DFT results

V$_{2}$Cu$_{3}$Zn (P4/mmm) by PBEsol+SOC → calculated energy band gap 0.00 eV
IrCo$_{2}$GeSi$_{2}$ (P4mm) by DFT (PBEsol) → enthalpy of formation -0.36 eV/atom
In3Ga2PAs4 (Imm2) by optPBE-vdW → enthalpy of formation -0.25 eV/atom
dibarium silicate (Fddd) by DFT (PBEsol) (remark: without LO-TO splitting) → maximum zone-center phonon frequency (no LO-TO splitting) 855 cm^-1 [experiment: Ba2SiO4 (Pnma): highest zone-centre phonon = 910 cm⁻¹ (powder, Raman)]